Calculated properties

In experiments on CoPO4 (Pnma), the ordered moment is 3.1 μB (for Co, neutron powder diffraction). DFT-HSE06 predicts that cobalt(III) phosphate (CoPO4) (Pca2_1) has a magnitude of the largest Co magnetic moment within atomic spheres of 2.99 μ_B and a magnitude of the largest O magnetic moment within atomic spheres of 0.14 μ_B.
DFT-HSE06 gives Br6Cs2RbTi (Pmmn) a magnitude of the largest Ti magnetic moment within atomic spheres of 0.86 μ_B.
DFT-HSE06 gives As2Cr2O9Rb2 (Pnma) a magnitude of the largest Cr magnetic moment within atomic spheres of 2.42 μ_B.
DFT-HSE06 gives BaCoO6Se2 (Pnma) a magnitude of the largest Co magnetic moment within atomic spheres of 2.64 μ_B.